First-principles data

Crystal; Symmetry; Case; experimental value; Theory; Remark; Result
cinnabar-type mercury(II) telluride; -; -; -; HSE06; -; "a-axis lattice constant 4.716 Å; c-axis length 10.34 Å"
tetragonal ZnAl; P4/nmm; neutral O interstitial (O_i), 32-atom simulation cell; -; AM05; doubtful; density of states N(E) averaged over approximately EF ± 0.4 eV 0.327 states/eV per atom
GeAs2Te4; R-3m; Re substituting for Ge, 1 in 4; -; OFR2; doubtful: the moment doesn't fit the electron count, so bands are partly filled on this k-mesh; "total spin moment per cell 1.289 μB; maximum atom-resolved spin moment 0.954 μB"
CdGaNO; Pca21; (010) surface, 13.8 Å film; -; r2SCAN; -; surface energy σ 1.0 J m⁻²
orthorhombic CuCoNiO4; Imma; neutral missing Cu atom (VCu), 28-atom simulation cell; -; HISS; -; "total spin moment per cell 1 μB; maximum atom-resolved spin moment 0.956 μB"
monoclinic ordered In0.4Al0.2Ga0.4P0.8As0.2; Cm; -; -; PET-OMAD-S (machine-learned potential); -; formation energy from the elements -0.3 eV/atom
cubic ScNi4Ga; F-43m; -; -; LDA; -; density of states N(E) averaged over approximately EF ± 0.4 eV 0.756 states/eV per atom
rhombohedral CoO8Cl2; R-3; -; -; rVV10; -; formation energy from the elements -0.1 eV/atom
orthorhombic Ta4W3Ir; Pmmm; Nb atom occupying a Ta lattice site (NbTa) (next to 2 Ir and 6 W), 1 in every 16 substituted; -; r2SCAN-L; -; density of states N(E) averaged over approximately EF ± 0.4 eV 0.525 states/eV per atom
CoAs2O6; P-31m; (10-11) surface, 12.1 Å film; -; HSE06; not the ground state; maximum atom-resolved spin moment 2.742 μB
tetragonal Ca2Pt7GaP3; I-4m2; neutral O interstitial (O_i), 26-atom cell, μi = μi(pure element); -; r2SCAN; -; defect formation energy -1.8 eV
trigonal Hf2Nb4CN5; P3m1; neutral missing Hf atom (VHf) (next to 3 C and 3 N), 48-atom simulation cell; -; r2SCAN; -; "mean radial shift ⟨Δr⟩ of the defect's first neighbours (negative if inward) 0.059 Å; largest displacement magnitude among host-lattice atoms 0.081 Å"
monoclinic cobalt ditelluride; C2/m; -; CoTe2 (Pnnm): volume 21.60 Å³/atom (diffraction); r2SCAN; -; average volume per atom 22 A^3/atom
CsCrSe2; R-3m; -; -; PBEsol; -; lowest zone-center optical phonon frequency (negative if imaginary) 61.51 cm^-1
tetragonal scheelite lutetium orthoniobate(001) surface; -; 8.1 Å thin film; -; MACE-MPA-0 (machine-learned potential); -; surface energy σ 0.8 J m⁻²
tetragonal ordered Cd0.25Hg0.5Zn0.25Te; P-42m; neutral missing Cd atom (VCd), 32-atom simulation cell; -; PBEsol+D3(BJ); -; "calculated largest energy gap near the Fermi level 0.270 eV; calculated energy separation between the highest filled and lowest empty states 0.000 eV"